formula, space group, case, theory, remark, result, experiment
gaseous Rh(allyl)3, -, name: tris(allyl)rhodium, ωB97M-V//ωB97X-D3(BJ), -, cation relaxation energy (E_relaxed − E_neutral geometry) -0.68 eV, -
reduced-density amorphous InGaZnO4 (ρ = 5.53 g cm⁻³), -, "Zn atom (bonded to 4 O at 1.94 to 2.02 Å) (the higher in coupling of 2 such), defect-free, quenched sample 7", LAK on r2SCAN geometries, such values missed their lab check; a learned potential made the glass, ⁶⁷Zn quadrupolar coupling constant C_Q 23.2 MHz, -
elementary step SiH2Cl* → SiH2* + Cl* on the Ni-terminated (100) surface of δ-Ni2Si (axes b < a < c), -, -, harmonic transition-state theory on RPBE//rev-vdW-DF2, -, "base-10 logarithm of the forward reaction rate constant in s⁻¹ at 200 °C 7.4; base-10 logarithm of the forward reaction rate constant in s⁻¹ at 300 °C 8.4; base-10 logarithm of the forward reaction rate constant in s⁻¹ at 400 °C 9.0; 300 °C reverse rate constant per site at unit coverages, log10(k/s⁻¹) 10.7", -
an isolated pair of neutral B and Re atoms, -, "lowest electronic state found, head-on collision, by centre-of-mass energy", scalar-relativistic CCSD(T), not checked against measurements, classical turning point at 1000 eV 0.4169 Å; classical turning point at 3000 eV 0.2723 Å, -
TiNiGe, Pnma, axes b < a < c, DFT-r2SCAN, -, a 6.230 Å; unit cell dimension b 3.723 Å; lattice constant c 7.093 Å, "a = 6.244, b = 3.747, c = 7.147 Å (powder, experimental cell quoted from ICSD 53862, on the paper's own axes)"
CHCHC(CHC)CHC adsorbed on Co(0001), -, -, rev-vdW-DF2, this method missed its lab check, reaction energy of formation from gaseous CH4 and gaseous H2 7.70 eV, -
Ge-doped rocksalt GaN with Ge on 6.25% of cation sites and charge-compensating cation vacancies on 2.08%, -, "stress-free, one quasi-random Ga44Ge3N48 cell", DFT (LDA), not checked against measurements, lattice constant a 4.181 Å, -
alpha-AlF3(11-20), -, "reaction Al(hfac)2* + F* → Al vacancy + AlF(hfac)2(g) at a top Al atom (originally bonded to 5 F), 1.39 nm² cell", RPBE//r2SCAN+rVV10, not checked against measurements; a state may be metastable, desorption energy of the volatile etch product 0.81 eV, -
gas-phase dissociative electron attachment e⁻ + SeH(OiPr) → Se(OiPr) + H⁻, -, -, PBE0-D3(BJ)//ωB97X-D3(BJ), not checked against measurements, reaction threshold energy from thermochemistry at 0 K 2.26 eV, -
cubic diamond (C), -, "B at a substitutional site, with the pure elements as reservoirs", rev-vdW-DF2 with HSE06 band edges, not checked against measurements, formation energy for EF in the middle of the band gap -0.65 eV; ground-state defect charge for EF − EV = Eg/2 -1 e, -
Si, -, "Mg in an interstitial position, net spin 0 μB at charge +2 and 1 μB at charge +1", DFT-r2SCAN, depends on the cell's size; such energies were too low in their lab check, "Eem for electron capture at q = +2 (vertical, if radiative) 0.21 eV; E_opt (vertical), electron photoionization to the conduction band from charge +1 0.22 eV; vertical emission energy for radiative capture of a hole by the defect in charge state +1 0.55 eV; vertical valence-band-to-defect transition energy, initial charge +2 0.56 eV", -
the reaction cyclo[CH(O)CH2CH2CHCHCH]* → chd* + O* on W(110), -, "chd: 1,3-cyclohexadiene", RPBE//rev-vdW-DF2, -, "ETS − EIS, with the adsorbed reactant as initial state 0.33 eV", -
Mo3Si, Pm-3n, "(210) surface, outer planes as cut: Mo/Si/Mo/Mo4Si at depths of 0.0/0.5/1.1/1.6 Å", optB88-vdW//rev-vdW-DF2, not checked against measurements, E_surf (at mid-range chemical potentials) 2.7 J m⁻², -
a free-standing (100) film of 5 cation layers cut from non-polar orthorhombic (Pbcn) ZrO2, -, "indexed on a 5.0 × 5.6 × 5.2 Å cell, bare", HSE06 on r2SCAN+rVV10 geometries, not checked against measurements; the Pbcn crystal isn't quite a minimum; it may have no barrier to the lower form; only metastable; the k-mesh can miss a band edge, average ionization potential of the two surfaces 8.04 eV; Eea averaged over the two sides 2.99 eV; calculated VBM–CBM gap (counting any surface states) 5.1 eV, -
"hydroxylated wurtzite ZnO(0001) with 5.6 nm⁻² bridging OH, dosed to an adsorbed HCl coverage of 0.9 nm⁻²", -, 1.08 nm² cell, r2SCAN+rVV10, "a rebuilt layer, which a real surface needn't reach; the polar slab has an unscreened field", "mean Bader charge before modification of surface Zn bonded to 1 Cl of the added atoms 1.30 e; mean QTAIM (Bader) atomic charge of surface Zn in the modified surface, 1 added Cl attached 1.30 e; mean d(Zn–O) of intact back bonds, pre-modification, surface Zn receiving 1 added Cl 2.004 Å; average backbond length to O after the modification for surface Zn bound to 1 of the added Cl (intact backbonds only) 2.008 Å", -
Ta2N, P-31m, Li in an interstitial position, PBEsol on r2SCAN geometries, not checked against measurements, heat of solution of Li from bulk lithium 4.08 eV, -
gas-phase dissociative electron attachment e⁻ + ZrCpMe3 → ZrMe3⁻ + Cp, -, -, ωB97M-V//ωB97X-D3(BJ), not checked against measurements, reaction threshold energy from thermochemistry at 0 K 4.05 eV, -
HfO2, Pca21, "vacancy of O next to a vacancy of O, charge +1, spin 1/2, on the O site with 3 Hf at a mean 2.10 Å and the O site with 4 Hf at a mean 2.18 Å, about C1 symmetry, nucleus: O with 3 Hf at 2.05 to 2.16 Å, 2.11 Å from the atom with the most spin", r2SCAN on HSE06 geometries, the electron may be partly the host's own, ¹⁷O CQ 0.83 MHz; integrated spin magnetization in the atom's Voronoi volume 0.042 electrons, -
OH-terminated α-cristobalite SiO2(101) bearing 4.9 single Si–OH groups per square nanometer, -, "Hf atom (in Cl3H2HfO3Sn; bonded to 2 O and 3 Cl) of the adsorbed product of the step Sn-O-H* + HfCl4 → Sn-O-HfCl3* + HCl (earlier: SnCl4 binds at O-H and loses Cl as HCl, then H2O replaces the grafted group's Cl with OH, releasing HCl (three times)), coverage 0.61 per nm²", PBEsol ΔSCF on r2SCAN+rVV10 geometries, "its lab check passed, but had no case like this; its calibration, in a metal, may not carry over; the product may have lower forms; less sure for a transition metal in a compound", Hf 4f7/2 XPS binding energy referred to the vacuum level of the surface before adsorption and calibrated to a single measured peak 22.70 eV, -
gas-phase reaction Al(N(CH3)2)2(MeCp) → Al(N(CH3)2)(CH3N)(MeCp) + CH3, -, -, optB88-vdW//PBE0-D3(BJ), not checked against measurements, reaction enthalpy at 298 K 329.3 kJ/mol, -
AlSb, F-43m, interstitial Ni, DD-RSH-CAM, a lower state may be missing; a charge may not be stable; this method missed its lab check on levels, "spectral width of the emission at T = 300 K (h⁺ capture, initial q = 0) 0.19 eV", -
Ir, Fm-3m, Na at a substitutional site, DFT-r2SCAN, -, partial charge on sodium from Bader analysis 0.76 e; magnetic moment on the Na atom 0.0 μB; V_rel 1.0 Å³; minimum Na-Ir distance 2.74 Å, -
"amorphous mixed oxide of indium, gallium and zinc in the atomic proportions 1:3:6", -, "Ga atom (neighbours O at 1.78, 1.80 and 1.86 Å; nearest metal Zn at 2.88 Å; 1.83 Å from the defect) at an O vacancy (charge +1; the missing O was bonded to 1 Ga and 3 Zn; nearest metals Ga at 1.8 Å, Zn at 1.9 Å, Zn at 2.1 Å, Zn at 2.6 Å and Ga at 3.1 Å)", HSE06 on r2SCAN geometries, a learned potential made the glass; this form is never the stable one in HSE06, s-projected atomic spin population (PAW sphere) 0.033 electrons; p-projected spin density integrated over the atomic PAW sphere 0.054 electrons; d-orbital spin population in the atom's PAW sphere 0.023 electrons, -
Al on N's site in a stack of amorphous HfO2 between TiN(001) electrodes with 5.2 more O per nm², -, "0.7 Å from the electrode's outer plane at interface 1, at a site bonded to 1 Hf + 5 Ti, 8.6×10¹³ per cm²", DFT-HSE06, one site in one model; the defect moves or rebonds away from this site; includes another atom's leaving its site; includes a wider rearrangement of the stack; only its sign was checked against measurements, "change in electron barrier height, ΔΦB,n (positive = higher EWF) -0.70 eV", -
clean (110) surface of molybdenum, -, "surface Mo atom (bonded to 10 Mo, and to O of the adsorbate; 0.1 Å above the adsorbate-free surface's top heavy atom; one of 2 alike) beside intact adsorbed tricarbonyl(2,3-dimethylbutadiene)ruthenium, coverage 0.89 per nm²", r2SCAN+rVV10, "at best metastable, as a reacted form is lower", Mo-Mo bond length (min) 2.66 Å; longest Mo-Mo bond distance 3.23 Å; substrate–adsorbate bond distance d(Mo–O) 2.29 Å, -
gaseous InMe2(CO), -, name: carbonyldimethylindium, ωB97M-V//ωB97X-D3(BJ), not checked against measurements, AEA 1.18 eV, -
amorphous Al2O3 on β-Ga2O3(-201), -, Al atom (bonded to 4 O at 1.74 to 1.77 Å; 4.8 Å into the amorphous Al2O3 from the interface) in a stack, HSE06 ΔSCF, atoms' shifts narrowly missed their lab check; one small model of the interface; the glass has partly ordered; the frozen core made Al's shifts 12% off in test molecules, ΔBE(Al 2p) vs. the amorphous Al2O3 interior mean -0.34 eV, -
free pair of neutral oxygen and cesium atoms, -, "lowest electronic state found, relative to the separate atoms", scalar-relativistic r2SCAN, not checked against measurements, potential energy of interaction with the atoms 0.2 Å apart 7989.1 eV; potential energy of interaction with the atoms 0.25 Å apart 4921.2 eV; potential energy of interaction with the atoms 0.3 Å apart 3252.0 eV; potential energy of interaction with the atoms 0.35 Å apart 2267.6 eV; potential energy of interaction with the atoms 0.4 Å apart 1626.4 eV; potential energy of interaction with the atoms 0.45 Å apart 1180.0 eV, -
AlN, -, "missing N atom adjacent to N-site C, charge +1, spin 1/2, about Cs symmetry, nucleus: Al with 3 N at 1.83 to 1.85 Å, with the most spin, mean of 2 alike", DFT-HSE06, the isotropic part lacks core polarization, ²⁷Al Fermi contact coupling A_iso 54.2 MHz; axial hyperfine coupling constant b of ²⁷Al with A∥ = a + 2b 12.4 MHz, -
gas-phase dissociative ionization e⁻ + GaMe(OEt) → GaMe + OEt⁺ (rearranged) + 2 e⁻, -, -, B2GP-PLYP-D3(BJ)//ωB97X-D3(BJ), not checked against measurements, reaction threshold energy from thermochemistry at 0 K 8.65 eV, -
reaction Ru(acac)2(CO)* → Ru(acac)2* + CO* on Ru/Si-terminated CsCl-type RuSi(110), -, acac: acetylacetonate, harmonic transition-state theory on optB88-vdW//rev-vdW-DF2, the same calculation in rev-vdW-DF2 missed its lab check on barriers, "base-10 logarithm of the forward reaction rate constant in s⁻¹ at 200 °C 2.7; base-10 logarithm of the forward reaction rate constant in s⁻¹ at 300 °C 4.6; base-10 logarithm of the forward reaction rate constant in s⁻¹ at 400 °C 6.0; 300 °C reverse rate constant per site at unit coverages, log10(k/s⁻¹) 2.7", -
the aqueous cleavage of the Si-O bond of Si(OCH2CH3)3-OCH2CH3 by acid hydrolysis with H3O⁺, -, "3 further explicit waters, etchant at 1 mol/L, an alternative to the lowest path found, associative path", PBE0-D3(BJ)/SMD//B3LYP-D4, "this method missed its lab check; probably too high, as the hydronium must stay beside the bond", maximum Gibbs energy rise from the reactants or any minimum to a later transition state at 25 °C 86.0 kJ/mol, -